Simulation summary

compound & symmetry & case & functional & remark & mean atomic volume [Å³/atom] & experiment \\
\hline
CdHgZn2S4 & P3m1 & - & r²SCAN & - & 22.5 & - \\
Pb2Bi2Se5 & P-3m1 & -2% biaxial strain in the (0001) plane & GFN1-xTB (tight binding) & - & 25.6 & - \\
CdSnAs2 & R3m & - & PBE+D3(BJ) & - & 28.3 & - \\
HfO₈Ti₂V & Cmmm & -1.6% biaxial strain in the (010) plane & LDA & - & 10.1 & - \\
ScAlO₃ (scandium orthoaluminate) & R3 & - & SevenNet-l3i5 (machine-learned potential) & - & 10.6 & ScAlO3 (Pnma): volume = 9.30 Å³/atom (283 K, diffraction) \\
MoS₂Se₂W & P-6m2 & -1.2% biaxial strain in the (0001) plane & GFN1-xTB (tight binding) & doubtful: it relaxed to a cell whose proportions differ from the given one's by over 8% & 17.8 & - \\
HfGeO₄ (hafnium germanate) & Cmmm & +2% biaxial strain in the (001) plane & SevenNet-0 (machine-learned potential) & - & 11.5 & unstrained HfGeO4 (I41/a): volume = 10.34 Å³/atom (diffraction) \\
La2ScBiO6 & Fm-3m & - & LAK & - & 15.8 & - \\